Simulation summary

compound, space group, system, functional, remark, result, measured
α-quartz GeO2, P3121, "N substituting for O, 1 in 18", PBE0@PBE, doubtful, theoretical max. energy gap near EF 3.965 eV, "undoped GeO2 (hexagonal, quartz type, P3121): band gap 6.6 eV"
Hf2TiMoSi8, P2, -, SevenNet-0 (machine-learned potential), -, cell volume per atom 15.0 Å3/atom, -
rock-salt stannous telluride, Fm-3m, "(110) surface plane, 9.1 Å film", PBE, -, ionisation energy 4.52 eV, -
HfO2, P42/nmc, "(100) surface, 5.4 Å film", WC, doubtful: it includes the strain energy of another functional's geometry, γ_surf 2.05 J/m2, -
marcasite ferrous disulfide, -, under +2% of biaxial strain in the (001) plane, HSE06, -, theoretical max. energy gap near EF 2.275 eV; theoretical energy of the lowest unoccupied state relative to the highest occupied state 2.275 eV, -
VMoN2, P63/mmc, "(10-10) surface plane, 12.1 Å film", PBE, -, theoretical E_gap 0.00 eV, -
SrZn5, P6/mmm, -, r2SCAN, -, N(E) within ~0.4 eV of EF 0.353 states/eV per atom, -
sodium aluminum iodide, Pnma, -, SCAN, doubtful: it includes the strain energy of another functional's geometry, E_f -1.19 eV per atom, -
germanium(II) telluride, Pnma, "(001) surface plane, 4.3 Å film", PBEsol, -, E_vac − E_CBM 4.04 eV, "GeTe (R3m): electron affinity 4.2 eV (2e+20 carriers per cm³, from Al-Al2O3-GeTe junction, tunnelling)"
CaHfIrZn, F-43m, "neutral Ca-on-Zn antisite defect, 32-atom cell", LDA, -, N(E) within ~0.4 eV of EF 0.587 states/eV per atom, -
Bi2Sb2STe5, Cm, -, PBE+D3(BJ), -, lattice constant a 7.390 Å; cell parameter along the b axis 4.266 Å; lattice constant c 19.73 Å, -
PbSiGe2, Pmn21, "substitutional Bi impurity at the Pb site, 12.5% Bi", r2SCAN, -, N(E) within ~0.4 eV of EF 0.165 states/eV per atom, -
GeS2, I-42d, "neutral S-on-Ge antisite, 24-atom cell", r2SCAN, -, theoretical max. energy gap near EF 1.075 eV; theoretical energy of the lowest unoccupied state relative to the highest occupied state 1.075 eV, undoped GeS2 (phase not stated): band gap 3.4 eV
indium monoantimonide, -, "thin (110)-oriented layer, about 9 Å thick, with As for the outermost Sb", PBE+D3, -, theoretical lowest direct bandgap 0.576 eV, -
CdZnAsCl, R3m, "neutral Cd-on-Zn antisite, 28-atom cell", PBEsol, -, mean outward relaxation of the nearest neighbours around the defect 0.146 Å; largest displacement of a host atom 0.148 Å, -
palladium ditelluride, Pa-3, "(001) surface plane, 9.8 Å film", PBEsol, -, γ_surf 0.43 J/m2, -
CdZnS2, P3m1, "(11-20) surface, 5.9 Å film", r2SCAN, -, ionisation energy 6.33 eV, -
nickel, -, -, WC, -, N(E) within ~0.4 eV of EF 1.479 states/eV per atom; spin polarisation in the vicinity of the Fermi level -62.44 %; largest on-site spin moment 0.639 μ_B, "ordered moment 0.6 μB (for Ni, reduced to saturation at 0 K)"
Sn2Ge3Si3, Cm, -, r²SCAN+rVV10, -, theoretical energy of the lowest unoccupied state relative to the highest occupied state 0.000 eV, -
Pt3Si2, Cmcm, -, r2SCAN, -, N(E) within ~0.4 eV of EF 0.319 states/eV per atom, -
Th3Tl5, Cmcm, -, PBEsol, -, N(E) within ~0.4 eV of EF 0.621 states/eV per atom, -
beta-iron monoboride, Pnma, -, PBEsol, -, magnetic moment per atom 0.58 μB per atom, saturation moment per atom 0.56 μB (extrapolated to 0 K)
KMo3Se3, P63/m, "substitutional P impurity at the Se site, 1 in 12", r2SCAN, doubtful, ΔE_sub 0.71 eV, -
Ba2GaVO6, Fm-3m, -, PBEsol, -, E_f -2.58 eV per atom, -
GaZnAlO4, R3m, -, HSE06@PBE, -, theoretical max. energy gap near EF 3.854 eV; theoretical energy of the lowest unoccupied state relative to the highest occupied state 3.854 eV, -
GaAlP2, -, "thin (11-20)-oriented layer, about 8 Å thick ({110} on the underlying cubic axes), with N for the outermost P", PBEsol, -, average nearest-neighbor distance ⟨dNN⟩ 2.032 Å; thickness t measured between outermost atomic centres 4.665 Å; distance from a substituted site to the nearest host atom in the film 1.850 Å, -
wurtzite InP, P63mc, "(11-20) surface, 8.4 Å film", r2SCAN, -, average nearest-neighbor distance ⟨dNN⟩ 2.517 Å; height difference between the highest and lowest nuclei in the film 6.662 Å; shortest interatomic distance d_min 2.493 Å, -
Zr2SnSiO8, P-1, -, PBEsol, -, hole effective mass (harmonic mean over directions) 2.176 mₑ; isotropic shear modulus μ (Hill approximation) 103.6 GPa; VRH-averaged elastic modulus E 267.7 GPa; maximum zone-centre phonon frequency ω_max of the modelled cell 785.5 cm⁻¹, -
Si2GeN4, P21/m, -, PBEsol, -, cell volume per atom 11.1 Å3/atom, -
Ga3AlN2As2, P3m1, "neutral vacant As site (next to 3 Al and 1 Ga), 32-atom cell", PBE, -, mean outward relaxation of the nearest neighbours around the defect -0.268 Å; largest displacement of a host atom 0.343 Å, -
CuAl, -, "(110) film, about 10 Å thick, with Au for the outermost Al", PBEsol, -, N(E) within ~0.2 eV of EF 0.320 states/eV per atom, -
Sn2CSi5, Cmm2, "neutral vacant Si site (site 1 of 3), 32-atom cell, from the pure elements", PBE, doubtful: it includes the strain energy of another functional's geometry, E_f 0.50 eV, -